{"compound": "Tl2ZrCl4IBr", "space_group": "Cm", "system": "+4.5% biaxial strain in the (001) plane, other dimensions held", "method": "r2SCAN meta-GGA", "computed smallest direct gap [eV]": 3.045}
{"compound": "Al4Se3STe2", "space_group": "C2", "method": "HISS", "computed smallest direct gap [eV]": 2.320}
{"compound": "MgHg3S4", "space_group": "P3m1", "method": "PBEsol0", "computed smallest direct gap [eV]": 1.562}
{"compound": "orthorhombic tridymite (SiO2)", "space_group": "C2221", "system": "at 3 GPa", "method": "r2SCAN meta-GGA", "computed smallest direct gap [eV]": 6.543, "lab value": "SiO2 (P42/mnm) at ambient pressure: optical gap 8.75 eV (single crystal, 290 K, optical absorption threshold)"}